Computed values

[RS-DDH] LuTaO4 (Cmc21): calculated minimum direct band gap = 6.011 eV
[HSE06 hybrid DFT] SnSiGe2 (P-4m2), -0.75% biaxial strain in the (001) plane: calculated minimum direct band gap = 0.774 eV
[PBEsol0] NaAgS (F-43m): calculated minimum direct band gap = 1.940 eV
[HISS+SOC] KTlSeS (Ima2): calculated minimum direct band gap = 2.382 eV
[r²SCAN+rVV10] β-Y2Si2O7 (C2/m): calculated minimum direct band gap = 5.332 eV
[HSE06 hybrid DFT] Ba2SrO3 (Cmcm), at p = 6 GPa: calculated minimum direct band gap = 4.057 eV
[r2SCAN meta-GGA] Cu2Ga2SO3 (Cm), fixed Cu2In2SO3 cell: calculated minimum direct band gap = 0.754 eV
[HSE06 hybrid DFT] AgInSO5 (C2/c): calculated minimum direct band gap = 3.538 eV
[HSE06 hybrid DFT] ordered Mg0.25Cd0.25Zn0.5S (P3m1): calculated minimum direct band gap = 2.843 eV
[r²SCAN+D4] rutile MgF2 (P42/mnm), initial symmetry Pnnm: calculated minimum direct band gap = 8.107 eV [experiment: band gap 12.4 eV (reflectance)]
[B3LYP] CuC2N3 (Cmcm), (001) plane strained biaxially by -2%: calculated minimum direct band gap = 4.342 eV
[LAK] MgTe (F-43m): calculated minimum direct band gap = 3.205 eV [experiment: band gap 3.6 eV]
[HLE17] HfSnO4 (C2/c), -0.75% biaxial strain in the (100) plane: calculated minimum direct band gap = 3.900 eV
[DFT-LDA] Au2Al2SeS3 (Cm), on the lattice of Au2Ga2SeS3: calculated minimum direct band gap = 2.338 eV
[HSE06 hybrid DFT] CaSO4 (Pmn21): calculated minimum direct band gap = 8.368 eV
[revTPSS] Cs2SrZn2S4 (C2/m): calculated minimum direct band gap = 2.546 eV
[DFT (PBEsol)] CaRuO4 (I41/a), -1% biaxial strain in the (001) plane (remark: doubtful: the gap is so narrow that the bands may be crossed or inverted): calculated minimum direct band gap = 0.231 eV
[SOGGA] CuBiS2 (Pnma), under uniaxial strain of -0.8% in the [001] direction: calculated minimum direct band gap = 0.621 eV [experiment: unstrained CuBiS2 (Pnma): band gap 1.65 eV]
[CAM-B3LYP] HfZrSnS6 (Cm): calculated minimum direct band gap = 5.085 eV
[HSE06 hybrid DFT] W3Se2Te4 (P-6m2), under uniaxial strain of -1.6% in the [0001] direction: calculated minimum direct band gap = 0.609 eV
[GW (G0W0@HSE06)] Al4BAs3Sb2 (Cm), fixed Ga4BAs3Sb2 cell: calculated minimum direct band gap = 1.606 eV
[GW (G0W0@r²SCAN)] YBiO2I2 (P4mm), +3% biaxial strain in the (001) plane, other dimensions held: calculated minimum direct band gap = 3.374 eV
[QSGW] Cl (P21/c), at 3 GPa: calculated minimum direct band gap = 5.486 eV
[r2SCAN meta-GGA] In3Al2As4Sb (R3m), on the lattice of Ga3Al2As4Sb (remark: doubtful: the gap is so narrow that the bands may be crossed or inverted): calculated minimum direct band gap = 0.446 eV